Simulation summary

rock-salt zirconium(III) nitride, uniaxial [001] strain of -2.4%, laterally clamped / PBE / calculated Eg 0.0 eV [measured: unstrained ZrN (NaCl type, Fm-3m): band gap = 0 eV (a metal, no gap)]
rhombohedral Y₂ScInN₄ (R3m) / PBE / electron effective mass m* 0.39 m0
LaOBiS2, sheet, +0.8% biaxial strain in its plane / HSE06@PBE / EA 4.3 eV
Cu (Fm-3m) / PBEsol / near-Fermi-level density of states (DOS, window half-width ≈ 0.2 eV) 0.297 states/eV per atom / avg. Fermi velocity vF 10.96 10⁵ m/s / melting temperature Tm 1409 K [measured: melting point = 1083 °C (fcc, in vacuum)]
tetragonal PrBi₂O₄I (P4/mmm) / HSE06 / net magnetization 0.2 μ_B/atom
Pt2SSe3, sheet / r2SCAN (remark: doubtful: it includes the strain energy of another functional's geometry) / E_f -0.4 eV per atom
tetragonal Pb₂ZrSnO₆ (P4/mmm) / RPBE / E_f -1.8 eV per atom
tetragonal BePb₄SSe₄ (I4mm), P = 4.5 GPa / rev-vdW-DF2 / calculated minimum vertical band gap 0.796 eV
trigonal Ga₂AlPAs₂ (P3m1) / MACE-MPA-0 (machine-learned potential) (remark: without LO-TO splitting) / highest phonon wavenumber at q = 0 (without LO–TO splitting) 388 cm^-1
tetragonal CsLiSnN₂ (P4̄m2), +1% (001) biaxial strain, out-of-plane dimension fixed / PBEsol+D3(BJ) / directional harmonic mean hole mass ⟨1/mh*⟩⁻¹ 1.409 m0 / energy difference ΔE with respect to the unstrained lattice 1.928 meV/atom / avg. in-plane stress (+ = tension) 1.581 GPa
cubic tungsten monocarbide / PBEsol / cell volume per atom 10 Å^3/atom [measured: WC (P-6m2): volume = 10.38 Å³/atom (diffraction)]
trigonal CdMg₃S₄ (P3m1) / PET-MAD-S 1.6 (machine-learned potential) / wavenumber of the lowest-lying optical phonon at the Brillouin zone centre (negative if imaginary) 44.51 cm^-1
L12 ZrIr₃ / PBE / B0 271 GPa
orthorhombic Mn₂SnS₄ (Cmmm), (001) plane strained biaxially by +1.2% / PET-OMat-S (machine-learned potential) / energy difference ΔE with respect to the unstrained lattice 1.677 meV/atom / avg. in-plane stress (+ = tension) 1.070 GPa
CuAlSb4O12 (P2/m) / PBE (remark: doubtful) / near-Fermi-level density of states (DOS, window half-width ≈ 0.4 eV) 0.119 states/eV per atom / spin polarisation near the Fermi level -42.77 %
LiAgGa2 (Fm-3m) / vdW-DF2 / cell volume per atom 20 Å^3/atom
monoclinic Ag₅CuSn₂ (Pm), [001] axis strained uniaxially by -1.5% / LDA / maximum first-shell bond length around copper 2.967 Å / average Poisson strain 0.662 %
cubic CeMg (Pm3̄m), [001] axis strained uniaxially by +2.4% / MS2 / cell volume per atom 27 Å^3/atom [measured: unstrained CeMg (Pm-3m): volume = 29.61 Å³/atom (diffraction)]
orthorhombic Ru₂TiAl₃ (Pmmm) / PBE / crystallographic density Dx 6.337 g cm⁻³ / mean distance to the closest neighbouring atom 2.585 Å / cell length a 3.119 Å / lattice parameter b 4.224 Å / cell parameter along the c axis 13.17 Å / average Ti-site bond length (8 nearest neighbors) 2.705 Å
RuCoSi2 (P21), -1% biaxial strain in the (001) plane / PBEsol / maximum first-shell bond length around cobalt 2.831 Å / out-of-plane strain normal to (001) 0.981 %
gallium monophosphide, +2% (110) biaxial strain, out-of-plane dimension fixed / PBEsol / directional harmonic mean hole mass ⟨1/mh*⟩⁻¹ 0.193 m0 / energy difference ΔE with respect to the unstrained lattice 9.590 meV/atom / avg. in-plane stress (+ = tension) 3.848 GPa [measured: unstrained GaP (F-43m): hole mass = 0.6 m_e (single value)]
MgHg2N2 (P-3m1) / PET-OMAD-S (machine-learned potential) (remark: without LO-TO splitting) / highest phonon wavenumber at q = 0 (without LO–TO splitting) 399 cm^-1
rhombohedral CrGeO₃ (R3̄) / HSE06 / calculated minimum vertical band gap 1.982 eV / largest on-site spin moment 2.839 Bohr magnetons
trigonal Hg₂Zn₂S₃Se (P3m1) / PBE+D3(BJ) / calculated Eg 0.0 eV